Q: What does derived from a Pourbaix diagram (r²SCAN, with tabulated energies of ions and oxides) give for NiSTe (C2/m, #12)?
A: The largest driving force per Ni atom to decompose in water at pH 0 from −0.2 to 0.2 V is 0.75 eV.

Q: What does derived from a Pourbaix diagram (r²SCAN, with tabulated energies of ions and oxides) give for NiTeI (P42/mmc)?
A: The largest driving force per Ni atom to decompose in water at pH 0 from −0.2 to 0.2 V is 1.43 eV.